Computed values

| formula | symmetry | system | expt. | theory | remark | result |
|---|---|---|---|---|---|---|
| GeSb2SeTe3 | - | sheet, biaxial strain ε∥ = +0.5% | - | HSE06@PBE | - | computed direct gap Eg,dir 0.755 eV |
| cubic elemental iron | Fm-3m | - | a = 3.6 Å (γ (fcc)); Fe (Im-3m): density 7.9 g/cm³ (99.95% pure) | PBEsol | doubtful | density 9.266 g/cm3; mean nearest-neighbor separation 2.419 Å; a-axis length 3.421 Å; mean distance between the iron site and the 12 closest atoms 2.419 Å |
| monoclinic CoNiO2 | P2/m | (001) biaxial strain, ε∥ = +2.4%, ε⊥ = 0 | - | LDA | - | computed Eg 0.00 eV |
| anti-CdCl2-type dicesium oxide | R-3m | under biaxial strain of -2.25% in the (0001) plane | Cs2O (R-3m): band gap 2.0 eV (n-type) | HSE06@PBE | - | computed Eg 2.36 eV |
| tetragonal Co2Pd3Si10 | I4/mmm | (001) biaxial strain, ε∥ = +1.6%, ε⊥ = 0 | - | MACE-MPA-0 (machine-learned potential) | - | E_strain 6.615 meV atom⁻¹; average in-plane stress (tensile positive) 4.251 GPa |
| rhombohedral Sr2Hg4CdIn | R-3m | [1-100] axis strained uniaxially by +0.8% | - | PBEsol | - | ⟨ε⊥⟩ -0.291 % |
| tetragonal SrBaHf2O6 | P4/mmm | (110) biaxial strain, ε∥ = +1.6%, ε⊥ = 0 | - | PBE | without LO-TO splitting | maximum zone-center phonon frequency (no LO-TO splitting) 695 cm⁻¹ |
| hexagonal carborundum | P63mc | under biaxial strain of +1.6% in the (0001) plane | unstrained SiC (phase not stated): band gap 3.26 eV | PBE | - | computed Eg 1.90 eV |
| marcasite-type RuP2 | Pnnm | - | optical gap 0.8 eV (single crystal, 298 K, contains 0.85 wt% Sn from flux, optical absorption edge) | HSE06 | - | computed Eg 1.06 eV |
| Fe5Co2Pt2Ni | P4/mmm | - | - | r2SCAN | doubtful: it includes the strain energy of another functional's geometry | heat of formation -0.17 eV/atom |
| trigonal MgZnO2 | P3m1 | [0001] axis strained uniaxially by -0.8% | - | PBE | - | cell volume per atom 12.2 Å^3/atom |
| rhombohedral InAu2PbSn2 | R3m | - | - | PBEsol | - | density 10.51 g/cm3; mean nearest-neighbor separation 2.859 Å; a-axis length 4.669 Å; length of lattice vector c 23.93 Å; mean distance between the indium site and the 4 closest atoms 2.827 Å |
| tetragonal Si2CGe | I-42d | under biaxial strain of -0.75% in the (100) plane | - | PET-OMat-S (machine-learned potential) | - | E_strain 1.312 meV atom⁻¹; average in-plane stress (tensile positive) -1.853 GPa |
| alpha-ditantalum carbide | P-3m1 | under biaxial strain of -2% in the (0001) plane | - | PBE | - | DOS within ~0.2 eV of EF 0.224 states/eV per atom; mean Fermi speed 4.275 10⁵ m/s; E_strain 20.56 meV atom⁻¹; average in-plane stress (tensile positive) -11.93 GPa |
| thortveitite-type magnesium diarsenate | - | [100] axis strained uniaxially by -1% | - | PBE | - | computed Eg 3.06 eV |
| layered hexagonal aluminium nitride | - | - | AlN (F-43m): smallest direct gap 5.93 eV (film, spectroscopic ellipsometry) | B3LYP | - | computed direct gap Eg,dir 5.177 eV |
| monoclinic Sr2MnAlF9 | P21 | - | - | PBE+U | - | a-axis length 5.927 Å; b-axis length 7.473 Å; length of lattice vector c 8.491 Å; conventional-cell β 94.40 deg |
| trigonal Zr2MoN3 | P-3m1 | - | - | PET-OMat-S (machine-learned potential) | - | cell volume per atom 11.4 Å^3/atom |
| trigonal niobium hemicarbide | P-3m1 | - | - | MACE-MPA-0 (machine-learned potential) | - | cell volume per atom 14.1 Å^3/atom |
| orthorhombic Au4PbSnP4 | Amm2 | under biaxial strain of -1.5% in the (001) plane | - | PBE | - | cell volume per atom 20.9 Å^3/atom |
| cubic Ag3YBr6 | Fm-3m | - | - | PBEsol | - | heat of formation -0.65 eV/atom |
| hexagonal PtRu2Ni | P-6m2 | - | - | r2SCAN | - | cell volume per atom 13.4 Å^3/atom |
| cubic SrCaPt6O8 | Pm-3 | - | - | PBEsol | - | cell volume per atom 12.2 Å^3/atom |
| rhombohedral Fe4Co | R-3m | (0001) biaxial strain, ε∥ = -3.6%, ε⊥ = 0 | - | LDA | doubtful | DOS within ~0.2 eV of EF 1.451 states/eV per atom |